{"formula": "gallium phosphide (GaP)", "xc": "RPBE", "remark": "without LO-TO splitting", "ω_max(Γ) [cm-1]": 336, "experiment": "highest zone-centre phonon 367.3 cm⁻¹ (zinc blende, 300 K, Raman scattering)"}
{"formula": "beryllium (Be)", "sg": "#194", "xc": "rVV10", "remark": "without LO-TO splitting", "ω_max(Γ) [cm-1]": 715}
{"formula": "NaNO2", "sg": "Imm2", "xc": "optB86b-vdW", "remark": "without LO-TO splitting", "ω_max(Γ) [cm-1]": 1309, "experiment": "highest zone-centre phonon 1327 cm⁻¹ (powder, Raman)"}
{"formula": "zinc-blende GaAs", "sg": "F-43m", "xc": "r2SCAN+rVV10", "remark": "without LO-TO splitting", "ω_max(Γ) [cm-1]": 269, "experiment": "highest zone-centre phonon 267.5 cm⁻¹ (zone-centre TO phonon)"}
{"formula": "triniobium octabromide (Nb3Br8)", "sg": "#166", "xc": "PBE", "remark": "without LO-TO splitting", "ω_max(Γ) [cm-1]": 295, "experiment": "highest zone-centre phonon 310 cm⁻¹ (300 K, polarized Raman scattering)"}
{"formula": "B2 cesium chloride", "xc": "HSEsol", "remark": "without LO-TO splitting", "ω_max(Γ) [cm-1]": 95, "experiment": "CsCl (Pm-3m): highest zone-centre phonon 101 cm⁻¹ (film, far-infrared transmission)"}
{"formula": "1T-zirconium disulfide", "xc": "vdW-DF2", "remark": "without LO-TO splitting", "ω_max(Γ) [cm-1]": 301, "experiment": "highest zone-centre phonon 334 cm⁻¹ (1T trigonal, 300 K, micro-Raman spectroscopy)"}
{"formula": "TiS3", "sg": "P21/m", "xc": "OFR2", "remark": "without LO-TO splitting", "ω_max(Γ) [cm-1]": 547, "experiment": "highest zone-centre phonon 559 cm⁻¹ (298 K, Ag mode, Raman)"}
{"formula": "cubic BaZrO3", "sg": "Pm-3m", "xc": "r2SCAN+rVV10", "remark": "without LO-TO splitting", "ω_max(Γ) [cm-1]": 508, "experiment": "highest zone-centre phonon 516 cm⁻¹ (cubic perovskite, single crystal, infrared reflectivity with Kramers-Kronig analysis)"}
{"formula": "pyrope (Mg3Al2Si3O12)", "xc": "PBE+D3", "remark": "without LO-TO splitting", "ω_max(Γ) [cm-1]": 1037}
{"formula": "tetragonal bismuth oxybromide", "xc": "BEEF-vdW", "remark": "without LO-TO splitting", "ω_max(Γ) [cm-1]": 451}
{"formula": "AlB2-type magnesium diboride", "sg": "#191", "xc": "optB88-vdW", "remark": "without LO-TO splitting", "ω_max(Γ) [cm-1]": 684}